DFT results

[r²SCAN] LuCuZnAs2 (space group P3m1): average volume per atom = 19 Å³/atom
[SevenNet-0 (machine-learned potential)] La6Sn3O2 (space group I4/mmm): average volume per atom = 29 Å³/atom
[PET-MAD-S 1.6+D3(BJ) (machine-learned potential)] BeZnTeSe (space group Pmc21): average volume per atom = 22 Å³/atom
[HSE] RbNa2H3 (space group Immm): average volume per atom = 19 Å³/atom
[GGA-PBEsol] Ga2Al3P4As (space group Imm2): average volume per atom = 21 Å³/atom
[PET-OMAD-S (machine-learned potential)] Ta4W3Mo4 (space group C2/m): average volume per atom = 16 Å³/atom
[EAM (force field)] WPd3Au (space group Cm): average volume per atom = 16 Å³/atom
[EAM (force field)] Ti3MoCu2 (space group P4/mmm) (remark: doubtful: it relaxed to a cell whose proportions differ from the given one's by over 8%): average volume per atom = 15 Å³/atom
[MACE-MPA-0 (machine-learned potential)] Mg2Si (space group P4/nmm): average volume per atom = 20 Å³/atom; vs measured: Mg2Si (Fm-3m): volume 21.22 Å³/atom (diffraction)
[r²SCAN] Sc3HfZr2Ir6 (space group Cmmm): average volume per atom = 17 Å³/atom
[SevenNet-l3i5 (machine-learned potential)] AgGaSO (space group I212121): average volume per atom = 18 Å³/atom
[r2SCAN+D3(BJ)] HfSn2S6 (space group C2/m): average volume per atom = 23 Å³/atom
[r²SCAN] Ti5Mn4Co (space group P4/mmm) (remark: doubtful): average volume per atom = 13 Å³/atom
[PET-OMat-S (machine-learned potential)] AgAuIn4 (space group I422): average volume per atom = 23 Å³/atom
[r²SCAN] Ti6Ga2As (space group P-62m): average volume per atom = 16 Å³/atom
[PET-OMat-S (machine-learned potential)] Tl2HfCl4I2 (space group C2/m): average volume per atom = 35 Å³/atom
[r²SCAN] Eu2CoRu3Si4 (space group C222): average volume per atom = 17 Å³/atom
[GFN1-xTB (tight binding)] InAl3P3As (space group Pm): average volume per atom = 23 Å³/atom
[PET-OMAD-S (machine-learned potential)] CaMgAg4Au (space group I-4m2): average volume per atom = 19 Å³/atom
[SevenNet-l3i5 (machine-learned potential)] La5CoSn (space group P4/mmm): average volume per atom = 30 Å³/atom
[GGA-PBEsol] SrBi2S6 (space group P-31m): average volume per atom = 27 Å³/atom
[Stillinger-Weber (force field)] CdZn2HgSTe3 (space group Amm2): average volume per atom = 29 Å³/atom
[PET-OMat-S+D3(BJ) (machine-learned potential)] HoVO4 (space group I41/amd): average volume per atom = 13 Å³/atom; vs measured: volume 13.30 Å³/atom (diffraction)
[r²SCAN] RhPt2B (space group Pmmn): average volume per atom = 13 Å³/atom
[r²SCAN] Ta4Mn5NbNi2 (space group C2/m): average volume per atom = 13 Å³/atom
[r²SCAN] Sr2Ca3IrPd (space group P-1): average volume per atom = 31 Å³/atom
[SevenNet-0 (machine-learned potential)] Ba4In4As3P (space group Pm): average volume per atom = 33 Å³/atom
[r2SCAN+D3(BJ)] KNa3H4 (space group Pm-3m): average volume per atom = 16 Å³/atom
[GGA-PBEsol] LiAgInGaS4 (space group C2): average volume per atom = 22 Å³/atom
[GGA-PBEsol] Pd3Se2 (space group Cmcm): average volume per atom = 17 Å³/atom
[r²SCAN] ScAlN2 (space group P-4m2): average volume per atom = 12 Å³/atom
[r²SCAN] Cs2HgBr (space group Cmcm): average volume per atom = 51 Å³/atom